First-principles data

[r2SCANh] Heusler Co₂TiSi: formation enthalpy = -0.71 eV atom⁻¹; vs experiment: formation enthalpy = -245.6 kJ/mol (powder, 298 K, high-temperature direct synthesis calorimetry)